DFT results

## BiSbSe2Te [P21/m], sheet, 1 layer
r²SCAN+D3(BJ) results
energy of cleavage: 0.32 J m-2

## Mg4SnSb [P4/mmm]
DFT (PBEsol) results
ΔE_f: -0.21 eV per atom

## LaCuO3 [Pbcm], (110) surface, 7.6 Å film
HISS results
ionization potential (IP): 5.76 eV

## brookite TiO2 [Pbca], (010) surface, 9.2 Å film
hybrid DFT (HSE06) results
ionization potential (IP): 8.93 eV
expt.: TiO2 (anatase, I41/amd): ionisation energy = 7.3 eV (valence band maximum relative to vacuum)

## Ge4Sn4Se3STe4 [Pm]
PET-OMAD-S (machine-learned potential) results
G_H: 20.03 GPa
E_Hill: 51.53 GPa
maximum zone-centre phonon frequency ω_max of the modelled cell: 193.8 1/cm
energy of mixing ΔE_mix (reference states: GeSnSTe and GeSnSeTe, both in space group R3m): 1.805 meV per atom
polycrystalline Poisson's ratio ν (Hill average): 0.286
longitudinal acoustic velocity (polycrystalline average): 3.293 km/s

## orthorhombic CuGeO3 [Pmma], Mn_Cu defect, substitution level 1/6
hybrid DFT (HSE06) results
remark: not the ground state
theoretical max. energy gap near E_F: 2.579 eV
theoretical energy separation between the highest filled and lowest empty states: 0.099 eV
total spin magnetic moment of the cell: 10 μ_B
maximum spin magnetic moment on a single atom: 4.051 μ_B
expt.: undoped CuGeO3 (orthorhombic chain germanate, Pmma): band gap = 3.5 eV (optical absorption)

## RhPt2Zn, (100) film, thickness ≈ 8 Å, indexed as {110} in the underlying tetragonal cell
hybrid DFT (HSE06) results
D(E) averaged from about 0.2 eV below to about 0.2 eV above E_F: 0.445 states/eV per atom
degree of spin polarisation around E_F: -6.49 %
maximum spin magnetic moment on a single atom: 0.702 μ_B

## hexagonal Mo2Ru3Ni [P-6m2]
DFT (r2SCAN) results
remark: doubtful
elastic constant C44: 101.4 GPa
polycrystalline Poisson's ratio ν (Hill average): 0.316
longitudinal acoustic velocity (polycrystalline average): 6.182 km/s
v_t (polycrystal): 3.209 km/s
Debye temperature from elastic constants: 445.2 K

## rhombohedral Mg2IrCuO6 [R3], Cd_Cu defect, substitution level 1/4
r²SCAN+rVV10 results
D(E) averaged from about 0.4 eV below to about 0.4 eV above E_F: 0.566 states/eV per atom

## tetragonal Ti2MoRh9 [P4/mmm], neutral Vac_Ti defect, supercell of 48 atoms
DFT (r2SCAN) results
mean outward NN displacement Δr around the defect: -0.015 Å
greatest distance moved by any host atom: 0.056 Å

## tetragonal ScRuNiSi2 [I-4m2], neutral Vac_Ni defect, pure-element reservoirs, 25-atom supercell
PET-OMat-S (machine-learned potential) results
E_form: 2.31 eV

## TaCr3Al2C2 [P3m1]
DFT (r2SCAN) results
unit-cell parameter a: 2.904 Å
c-axis lattice parameter: 12.94 Å

## Hf3Zn2Pb [P4/mmm]
vdW-DF2 results
D(E) averaged from about 0.4 eV below to about 0.4 eV above E_F: 0.834 states/eV per atom

## hexagonal SrPtGa(11-20) surface [P-6m2], 8.6 Å thick
DFT (r2SCAN) results
remark: doubtful
work function: 3.34 eV

## rhombohedral MgNi6Ga8 [R-3], neutral Ni_Ga defect (11-fold site), pure-element reservoirs, 30-atom supercell
hybrid DFT (HSE06) results
remark: doubtful: it includes the strain energy of another functional's geometry
E_form: 1.53 eV

## 6R-CaSi2, neutral Vac_Ca defect, 24-atom cell, Si-rich growth conditions
DFT (PBEsol) results
E_form: 1.53 eV

## monoclinic Ag8Al3 [C2/m], neutral Vac_Ag defect (site 2 of 4), supercell of 33 atoms
DFT (r2SCAN) results
D(E) averaged from about 0.4 eV below to about 0.4 eV above E_F: 0.267 states/eV per atom

## monoclinic Ba2CN2Br2 [C2/m]
DFT (PBEsol) results
theoretical electronic band gap: 3.90 eV

## trigonal In2Ga5AlP8 [P3m1], neutral Vac_Ga defect (site 4 of 5), supercell of 48 atoms
AM05 results
maximum spin magnetic moment on a single atom: 0.485 μ_B

## tetragonal VPd2Zn(110) surface [P4/mmm], 3.9 Å thick
DFT (PBEsol) results
D(E) averaged from about 0.2 eV below to about 0.2 eV above E_F: 1.151 states/eV per atom

## trigonal Hg3Zn5S5Se3 [P3m1], neutral Se_i defect, pure-element reservoirs, 48-atom supercell
MS0 results
remark: doubtful: it includes the strain energy of another functional's geometry
E_form: 1.23 eV

## orthorhombic W3CrB4 [Imm2]
DFT (PBEsol) results
Debye temperature from elastic constants: 611.8 K

## monoclinic ZrMoWO8 [Cm]
evGW0@r²SCAN results
median optical excitation energy: 8.896 eV

## monoclinic Hf2VTe6 [C2/m], sheet, 2-layer-thick film
rVV10 results
remark: doubtful
D(E) averaged from about 0.2 eV below to about 0.2 eV above E_F: 0.527 states/eV per atom

## Ir2CoNi, (100) film, about 7 Å thick
DFT (PBEsol) results
work function: 5.32 eV

## tetragonal Ba2AuO4(001) surface [I4/mmm], 19.3 Å thick
optPBE-vdW results
remark: doubtful: it includes the strain energy of another functional's geometry
surface energy: 0.62 J m-2

## orthorhombic Ti3B3N(001) surface [Cmcm], 6.0 Å thick
hybrid DFT (HSE06) results
remark: doubtful: it includes the strain energy of another functional's geometry
surface energy: 3.51 J m-2

## tetragonal CdAs2 [I4122], Zn_Cd defect, substitution level 1/8
SG4 results
substitutional energy: -0.01 eV

## TaRuRhGa [I-4m2], (100) surface, 6.2 Å film
hybrid DFT (HSE06) results
D(E) averaged from about 0.2 eV below to about 0.2 eV above E_F: 0.645 states/eV per atom

## tetragonal In4AlPAs4 [I-4m2]
DFT (r2SCAN) results
hole eff. mass (directional harmonic avg.): 0.115 m₀

## PdAgO2 [P2/m], (001) surface, 14.0 Å film
DFT (r2SCAN) results
average nearest-neighbor distance: 2.035 Å
z_max − z_min of the slab's atomic positions: 12.81 Å
minimum distance between any two atoms: 1.985 Å

## cubic TiFe2Ga [Fm-3m], neutral Vac_Ga defect, pure-element reservoirs, 32-atom supercell
r²SCAN+rVV10 results
remark: doubtful
E_form: 2.33 eV